| compound | symmetry | case | theory | average volume per atom [Å3/atom] | lab value |
|---|---|---|---|---|---|
| cubic tin oxide (SnO) | P2₁3 | - | rev-vdW-DF2 | 18.2 | SnO (P4/nmm): volume = 18.13 Å³/atom (296 K, diffraction) |
| tetragonal lead mercury zinc sulfide (Pb₂Hg₂ZnS₅) | I4̄m2 | - | MACE-MPA-0 (machine-learned potential) | 28.7 | - |
| Zn2SeS | P-4m2 | 1 + 1 superlattice | vdW-DF-C09 | 21.5 | - |
| Hf5Cr | Cmmm | - | HSE | 20.8 | - |
| orthorhombic ZrRuRhZn intermetallic | Pmmm | - | GGA-PBEsol | 14.9 | - |
| trigonal C₄SiTaZr₂ | P3m1 | at 4.5 gigapascals | GGA-PBEsol | 13.7 | - |
| orthorhombic Ta₂WNb₃ intermetallic | Amm2 | - | GGA-PBEsol | 17.2 | - |
| orthorhombic Ti₂TaMo₃ intermetallic | Cmmm | uniaxial [100] strain of -1% | r2SCAN+SOC | 16.0 | - |
| BS | R3m | - | vdW-DF-cx | 13.6 | - |
| Si2S3O | C2 | - | r²SCAN | 20.6 | - |
| tetragonal magnesium indium selenide (MgIn₂Se₄) | I4̄2m | ε_biax = +1.6% in the (110) plane | HSE | 29.7 | - |
| monoclinic ordered WAl₀.₅Ga₀.₅S₄ | Cm | - | GGA-PBEsol | 18.0 | - |